Task: estimate the CHGNet 0.3.0 (machine-learned potential) result for SrAg5 [P6/mmm] ((11-20) in-plane biaxial strain of -1.5%).
Answer: volume per atom 22.2 Å³/atom
Experiment gives unstrained SrAg5 (P6/mmm) a volume of 21.29 Å³/atom (diffraction).

Q: What does PBEsol give for Sc6AlGaSi4 [C2/m]?
A: The K0 is 98 GPa.

Q: What does r2SCAN give for Rb3TeH [Pm-3m]?
A: The mass per unit volume is 3.625 g/cc, the average nearest-neighbour interatomic distance is 3.036 Å, the a-axis length is 5.608 Å and the average nearest-neighbor distance at the 2-coordinate Rb site is 2.804 Å.

Q: What does PET-OMAD-S (machine-learned potential) give for Y4AlGaSi4 [C2/m]?
A: The GH is 52.98 GPa, the E_VRH is 131.3 GPa, the frequency of the highest optical mode at Γ in the computed cell is 390.6 cm-1, the mixing energy relative to Y2AlSi2 and Y2GaSi2 in the Immm structure is -0.311 meV per atom, the νH is 0.239 and the isotropic aggregate VP is 5.712 km s⁻¹.

Q: What does RPA@r2SCAN give for Hf2B3C [Imm2]?
A: The enthalpy of formation is -0.64 eV per atom.

Task: estimate the HSE06 result for RuCoPbO6 [P312] (remark: doubtful).
Answer: GH 82.65 GPa, E_VRH 217.4 GPa, C11 339.3 GPa, C12 148.4 GPa, C13 142.2 GPa and C33 244.8 GPa

Task: estimate the r2SCAN+rVV10 result for CuPdAs [F-43m].
Answer: electronic DOS in a window of about ±0.2 eV centered on the Fermi energy 0.485 states/eV per atom and mean carrier speed at the Fermi energy 8.136 10⁵ m/s

Q: What does GFN1-xTB (tight binding) give for Ga3AlN4 [P3m1] ((0001) in-plane biaxial strain of +2.4%)?
A: The E(ε) − E(0) is 9.274 meV per atom and the average in-plane stress (σxx + σyy)/2 (tensile > 0) is 4.601 GPa.